Formula & Symmetry & experimental value & Theory & Volume [Å³/atom] \\
\hline
Sc$_{3}$BiO$_{4}$S$_{2}$ & Amm2 & - & MACE-MPA-0 (machine-learned potential) & 15.1 \\
Mo$_{6}$CoIr & Pm$\bar{3}$ & - & PBE & 15.1 \\
NbB$_{2}$ (niobium diboride) & Cmmm & - & SevenNet-l3i5 (machine-learned potential) & 9.4 \\
SnSb (tin antimonide) & P6$_{3}$/mmc & SnSb (Fm-3m): volume = 28.79 Å³/atom (diffraction) & PET-OMAD-S (machine-learned potential) & 28.5 \\
GeSe2 & I-42d & - & PBE & 29.4 \\
Ta4WC5 & Immm & - & PBEsol & 10.8 \\
NaCl-type strontia & - & volume = 17.01 Å³/atom (diffraction) & MACE-MPA-0 (machine-learned potential) & 17.6 \\
LiAg2 & P2/m & - & PBEsol & 15.8 \\
Ti2CrN3 & I4/mmm & - & PET-OMat-S (machine-learned potential) & 9.3 \\
hexagonal close-packed magnesium metal & - & volume = 23.79 Å³/atom (diffraction) & MEAM (force field) & 23.2 \\
Pt$_{2}$SSe$_{3}$ & P3m1 & - & PBE+D3(BJ) & 19.0 \\
LaLu$_{3}$N$_{4}$ & Pm$\bar{3}$m & - & LDA & 14.0 \\